Nd2Ir2O7 (Fd-3m): theory against experiment

### Lattice constant a
| source | value | notes |
|---|---|---|
| PBE | 10.41 Å | calculated |
| lab | 10.386 Å | single crystal, powder and single-crystal XRD |
| lab | 10.359 Å | cubic pyrochlore, 4 K, neutron powder diffraction refinement |
| lab | 10.375 Å | pyrochlore, polycrystal, X-ray refinement |

### Band gap
| source | value | notes |
|---|---|---|
| PBE | 0.00 eV | calculated |
| lab | 0.04 eV | pyrochlore, 5 K, optical conductivity |